First-principles data

Q: What does r²SCAN+rVV10 give for alpha-SnSe (space group Pnma, no. 62)?
A: The lattice constant a is 11.60 Å, the lattice constant b is 4.131 Å, the lattice constant c is 4.573 Å, the density is 5.994 g/cm³, the mean distance to the nearest neighbour is 2.756 Å and the shortest distance from Se to its first shell of neighbours is 2.756 Å.
Experimentally, it has a = 11.497, b = 4.151, c = 4.452 Å (powder XRD, on the paper's own axes) and a density of 6.179 g/cm³ (273 K).

Task: estimate the DFT (r2SCAN) result for monoclinic BaBiO3 (space group C2/m, no. 12).
Answer: lattice constant a 10.65 Å, lattice constant b 6.156 Å, lattice constant c 6.214 Å, density 7.881 g/cm³, mean distance to the nearest neighbour 2.261 Å and β of the conventional cell 125.3 °
Experimentally, it has a = 6.182, b = 6.136, c = 8.663 Å (monoclinic distorted perovskite, ceramic, 300 K, X-ray powder diffraction, on the paper's own axes). Experimentally, BaBiO3 (orthorhombic) has a density of 7.88 g/cm³.

Q: What does DFT (r2SCAN) give for ZrIr2SiGe (space group I4mm, no. 107)?
A: The lattice constant a is 4.004 Å, the lattice constant c is 30.08 Å, the density is 11.91 g/cm³, the mean distance to the nearest neighbour is 2.497 Å, the shortest distance from Ir to its first shell of neighbours is 2.365 Å and the longest distance from Ir to its first shell of neighbours is 2.455 Å.

Task: estimate the DFT (r2SCAN) result for PtP (space group R-3m, no. 166) (-4.5% (0001) biaxial strain).
Answer: lattice constant a 3.755 Å, lattice constant c 17.18 Å, density 10.74 g/cm³, mean distance to the nearest neighbour 2.308 Å, shortest distance from P to its first shell of neighbours 2.308 Å and longest distance from P to its first shell of neighbours 3.207 Å

Q: What does DFT (r2SCAN) give for ordered Hf1.5Zr0.5N2O (space group Amm2, no. 38)?
A: The lattice constant a is 5.641 Å, the lattice constant b is 5.641 Å, the lattice constant c is 10.88 Å, the density is 6.855 g/cm³ and the mean distance to the nearest neighbour is 2.018 Å.

Q: What does PBE+U give for MnFeO2F2 (space group Pmc21)?
A: The lattice constant a is 3.209 Å, the lattice constant b is 6.568 Å and the lattice constant c is 6.438 Å.

Task: estimate the DFT (r2SCAN) result for CaLi (space group Pm-3m, no. 221).
Answer: lattice constant a 4.004 Å, density 1.216 g/cm³ and mean distance to the nearest neighbour 3.468 Å

Task: estimate the DFT (r2SCAN) result for Ba2CoAuN (space group P4/mmm) (-0.5% biaxial strain in the (001) plane).
Answer: lattice constant a 5.718 Å, lattice constant c 3.541 Å, density 7.809 g/cm³, mean distance to the nearest neighbour 2.525 Å, shortest distance from N to its first shell of neighbours 1.771 Å and longest distance from N to its first shell of neighbours 1.771 Å

Task: estimate the DFT-PBEsol result for Ti3Co5 (space group Cmmm).
Answer: lattice constant a 6.389 Å, lattice constant b 7.620 Å, lattice constant c 3.854 Å, density 7.757 g/cm³ and mean distance to the nearest neighbour 2.426 Å

Task: estimate the DFT-PBEsol result for ordered PuSe0.25S0.75 (space group Pm-3m, no. 221).
Answer: lattice constant a 5.579 Å, density 11.01 g/cm³, mean distance to the nearest neighbour 2.789 Å, shortest distance from Pu to its first shell of neighbours 2.789 Å and longest distance from Pu to its first shell of neighbours 2.789 Å

Task: estimate the hybrid DFT (HSE06) result for Rb2AgRhCl6 (space group Fm-3m).
Answer: lattice constant a 10.12 Å, density 3.805 g/cm³ and mean distance to the nearest neighbour 2.634 Å

Q: What does DFT (r2SCAN) give for Hf2CSe (space group P63/mmc) (+1.6% biaxial strain in the (0001) plane)?
A: The lattice constant a is 3.485 Å, the lattice constant c is 12.27 Å, the density is 11.53 g/cm³, the mean distance to the nearest neighbour is 2.434 Å, the shortest distance from Se to its first shell of neighbours is 2.777 Å and the longest distance from Se to its first shell of neighbours is 2.777 Å.
Measurements on unstrained Hf2CSe (P63/mmc) find a = 3.42 Å (powder, 303 K, X-ray diffraction).